DFT (PBE) run on Cd8 Hg1 S2 Se10 Zn3 [P1, no. 1], As substituting for Se (As_Se) (site 4 of 10), substituted fraction x = 1/10 (remark: doubtful) finished: net spin moment of the cell = 0.227 μB, largest spin moment on one atom = 0.046 μB
DFT (r2SCAN) run on α-Ta2C [P-3m1], neutral C vacancy, 27-atom cell finished: density of states within about 0.4 eV of the Fermi level = 0.357 states/eV per atom
hybrid DFT (HSE06) run on zincblende BP, (110) surface, t_film = 11.2 Å finished: electron affinity = 4.99 eV
DFT-LDA run on Li1 N1 O1 Si1 [Pca2₁, no. 29], neutral interstitial O (Oᵢ), 32-atom simulation cell, with respect to the elemental phases (remark: doubtful: it includes the strain energy of another functional's geometry) finished: formation energy = 0.51 eV
PBE0@PBE run on Ge1 N2 O1 Si1 [P2₁, no. 4], (100) surface, t_film = 9.7 Å finished: ionization potential = 8.11 eV
DFT (PBE) run on Co3 Ge2 [P-6m2, no. 187], (11-20) surface, t_film = 7.9 Å finished: computed band gap = 0.00 eV
DFT (PBEsol) run on ZrSi2 [Cmcm], (001) surface, 5.5 Å film finished: surface energy = 1.85 J/m²
DFT (PBE) run on ordered Ga₀.₄Al₀.₆Sb₀.₈As₀.₂ [R3m, no. 160] finished: computed gap between filled and empty levels = 0.034 eV
DFT (r2SCAN) run on Cl1 O1 V1, neutral vanadium-site vacancy (v_V) in a sheet, 24-atom simulation cell finished: density of states within about 0.4 eV of the Fermi level = 0.412 states/eV per atom, spin polarisation near the Fermi level = 99.97 %, net spin moment of the cell = 11 μB, largest spin moment on one atom = 1.259 μB
PBE+D3(BJ) run on ordered In₀.₂₅Ga₀.₂₅Al₀.₅As₀.₅Sb₀.₅ [Fmm2, no. 42] finished: volume = 27.3 Å³ per atom
DFT (PBE) run on As2 Co1 Mn1 Na2 [P-4m2, no. 115], neutral N interstitial (Nᵢ), 24-atom simulation cell (remark: doubtful) finished: largest shift of a host atom = 0.410 Å
DFT-LDA run on rocksalt InN [Fm-3m, no. 225] finished: volume = 12.5 Å³ per atom [measured: InN (P63mc): volume = 15.39 Å³/atom (diffraction)]